Computed values

- hexagonal LiO: DFT-r2SCAN calculated energy gap 2.76 eV [experiment: optical gap = 3.0 eV (powder, 295 K, UV/Vis diffuse reflectance)]
- YSi2 [P6/mmm], +2.25% shear strain between [1-100] and [11-20]: DFT-HSE06 calculated energy gap 0.00 eV [experiment: unstrained YSi2 (phase not stated): band gap = 0 eV (metallic, no gap)]
- Nb$_{5}$Te$_{2}$ [I4/mmm, tetragonal], +1% isotropic strain within the (001) plane: vdW-DF-cx calculated energy gap 0.00 eV
- Ti$_{3}$PbO [Pm$\bar{3}$m, cubic], lattice parameters set to Ti$_{3}$SnO values: DFT-PBEsol calculated energy gap 0.00 eV
- KMgAsO$_{4}$ [I$\bar{4}$, tetragonal]: TM calculated energy gap 3.97 eV
- KC$_{2}$N$_{2}$I [C2/m, monoclinic], -1% axial strain in the [010] direction: DD-RSH-CAM calculated energy gap 7.75 eV
- wurtzite InSb [P63mc], +1.2% uniaxial strain along [0001]: DFT-HSE06 calculated energy gap 0.26 eV [experiment: unstrained InSb (ZnS type, F-43m): band gap = 0.17 eV (298 K)]
- Au3AgIn3Sb2 [I-4m2]: r2SCAN+SOC calculated energy gap 0.00 eV
- V$_{4}$Cu [Fmmm, orthorhombic], under 12 GPa: HISS calculated energy gap 0.00 eV
- MnP-type WP [Pnma], +1.8% shear strain between [001] and [100]: DFT-PBEsol calculated energy gap 0.00 eV [experiment: unstrained WP (Pnma): band gap = 0 eV (a metal, no gap)]
- Zr2Fe3Ni [R-3m]: PBEsol+DMFT (remark: not the ground state) calculated energy gap 0.00 eV
- Li$_{2}$CrF$_{4}$ [C2/m, monoclinic]: DFT-PBEsol calculated energy gap 1.47 eV